InYN2 in R3m was studied in WC (remark: without LO-TO splitting), where its ω_max(Γ) equals 554 1/cm. Within r²SCAN, Li₄Mn₃In₃O₁₂ in F222, no. 22 is found to have a net magnetic moment μ of 0.5 μ_B/atom. ordered TaMoGe₀.₅Si₃.₅ in Imm2, no. 44 was studied in PET-OMat-S (machine-learned potential), where its cell volume per atom equals 14 Å³/atom. Ga₇P₄Sb₃ in Cm, no. 8 (+1.5% equibiaxial strain in (001)) was studied in PBE, where its cell volume per atom equals 25 Å³/atom. TiS2 in P-3m1 was studied in PBE+D3(BJ), where its crystallographic density Dx equals 3.451 g/cm³, its avg. NN distance rNN equals 2.409 Å, its lattice parameter along the a axis equals 3.357 Å, its unit-cell parameter c equals 5.519 Å and its mean distance d_avg of the 6 nearest atoms from the Ti site equals 2.409 Å. In the lab, it shows a density of 3.22 g/cm³ (approximate) and a = 3.407, c = 5.695 Å (CdI2 type, single crystal, X-ray diffraction). Within HSE06, γ-gallium(II) selenide is found to have a calculated band gap Eg of 1.6 eV. Measurements on it find a band gap of 2.0 eV. PrYO₂F₂ in R3m, no. 160 was studied in SevenNet-0 (machine-learned potential), where its E_f equals -3.8 eV/atom. ordered Cd₀.₂₅Zn₀.₇₅Se in P3m1, no. 156 was studied in WC, where its calculated Eg (direct) equals 0.743 eV. Measurements on Cd0.25Zn0.75Se (alloy, F-43m) find a band gap of 2.46 eV (film, 15 K, photoluminescence). Ca₂CdNiO₆ in P4/mmm, no. 123 (keeping the Ca₂CuNiO₆ lattice) was studied in PBEsol, where its DOS within ~0.2 eV of EF equals 0.754 states/eV per atom and its near-EF spin polarization equals -48.77 %. Within GFN1-xTB (tight binding), AgCuI₂ in P3m1, no. 156 is found to have a cell volume per atom of 33 Å³/atom. Within MS2, Fe2Co3Pt3 in P4mm is found to have a net magnetic moment μ of 1.5 μ_B/atom. NaBa₄Sb₃O in I4/mcm, no. 140 was studied in MACE-MPA-0+D3(BJ) (machine-learned potential), where its E_f equals -1.4 eV/atom. Within HSE06, Pb₂SnTiO₆ in Fm3̄m, no. 225 is found to have a calculated Eg (direct) of 4.120 eV. Within PBEsol, TiFeCoNi in Pmm2 (on the lattice of MnFeCoNi) is found to have a net magnetic moment μ of 0.3 μ_B/atom. TiNiSi₄ in R3̄m, no. 166 (+1% [112̄0] uniaxial strain, lateral dimensions fixed) was studied in PBE, where its DOS within ~0.2 eV of EF equals 0.348 states/eV per atom. Within AM05, NbRh in P4/mmm is found to have a DOS within ~0.2 eV of EF of 0.805 states/eV per atom, a mean magnitude of the group velocity on the Fermi surface of 6.174 10⁵ m/s, an intraband plasma frequency ωp (isotropic average) of 7.742 eV, a basal-plane Drude plasma energy ħω_p of 7.682 eV, a ħω_p,c of 7.862 eV and a ρ × λ (directional average) of 5.624 10⁻¹⁶ Ω m².